| compound | case | method | mean atomic volume [Å³ per atom] | measured |
|---|---|---|---|---|
| B1 lithium chloride | (110) in-plane biaxial strain of +2% | DFT-PBEsol | 16.7 | unstrained LiCl (Fm-3m): volume = 17.00 Å³/atom (diffraction) |